Simulation summary

formula; symmetry; case; functional; remark; volume [Å³ per atom]; observed
Nb2TaGeO8; Pmm2; at 2 GPa; GGA-PBEsol; -; 10.4; -
Ge4TeSe3; R3m; -; PET-MAD-S 1.6 (machine-learned potential); doubtful: it relaxed to a cell whose proportions differ from the given one's by over 8%; 25.3; -
trigonal ordered Ge₀.₈₇₅Si₀.₁₂₅; P3m1, no. 156; -; PET-OMAD-S (machine-learned potential); -; 22.4; -
21R-carborundum; R3m, no. 160; +1.2% equibiaxial strain in (0001); PET-OMat-S (machine-learned potential); -; 10.7; unstrained SiC (P3m1): volume 10.35 Å³/atom (diffraction)
zinc-blende Sn₀.₅Ge₀.₅; -; -; revTPSS; -; 28.9; -
tetragonal Pb1 Sn1 Te2; P4/nmm, no. 129; -; r²SCAN; -; 33.5; -
SnGe4Te5; I4/mmm; at 2 GPa; GGA-PBEsol; -; 27.1; -
monoclinic As1 Nb2 P3 Ta2; Cm, no. 8; +2.4% equibiaxial strain in (010); optB88-vdW; -; 17.1; -
monoclinic ordered Mg₀.₂₅Zn₀.₇₅O; Cm, no. 8; at a pressure of 7.5 GPa; CHGNet 0.3.0 (machine-learned potential); -; 11.7; -
LiTi₂O₄ spinel; -; -; GGA-PBE; -; 10.7; volume 10.55 Å³/atom (diffraction)
tetragonal ordered Si₀.₅Ge₀.₅O₂; P4̄2₁m, no. 113; -; GGA-PBE; -; 8.9; -
rhombohedral F3 Fe3 O4 Sb1; R32, no. 155; -; PBE+U; -; 21.6; -